Experimentally, PbSnO3 (Fd-3m) has a band gap of 2.8 eV (powder, UV-vis diffuse reflectance). At the DFT (PBEsol) level, PbSnO₃ (lead metastannate) in Cmcm shows a theoretical minimum direct energy gap of 2.060 eV.
According to vdW-DF3-opt2, AuCuPd₂V₆ in Amm2 has an electronic DOS in a window of about ±0.2 eV centered on the Fermi energy of 0.851 states/eV per atom.
According to HLE16, CaLaRhNi in Amm2 has a theoretical energy gap of 0.00 eV.
At the hybrid DFT (HSE06) level, Zn₃MgCd₂Te₆ in P1 shows a theoretical energy gap of 2.12 eV.
According to vdW-DF-cx+SOC, Cu₂CoPt₆W₃ in Cmmm has an electronic DOS in a window of about ±0.4 eV centered on the Fermi energy of 0.774 states/eV per atom, a maximum atom-resolved spin moment of 1.804 Bohr magnetons and a maximum absolute m_orb over all atomic sites of 0.120 Bohr magnetons.
According to MS0, BaHSCl in P6₃mc has a heat of formation of -1.71 eV/atom.
According to r2SCAN+D3(BJ), AlGaInYSb₄ in Pm has an electron effective mass m* of 0.11 m0.
At the TASK level, Al₄In₂P₅Sb in P3m1 shows an electron effective mass m* of 0.37 m0.
At the hybrid DFT (HSE06) level, Be₂Li₃NaTe₃S in Cm shows a theoretical energy gap of 3.22 eV.
In experiments on unstrained Ba3Lu4O9 (R3), the band gap is 5.64 eV (powder, diffuse reflectance). According to DD-r2SCANH, Ba3Lu4O9 in R3 (-0.75% uniaxial strain along [1-100]) has a theoretical energy gap of 6.07 eV.
At the rSCAN level, AlCdAsS in R3m (remark: doubtful: it includes the strain energy of another functional's geometry) shows a heat of formation of -0.77 eV/atom.
At the DFT (PBEsol) level, CsHgInI6 in P312 shows an electron effective mass m* of 0.45 m0.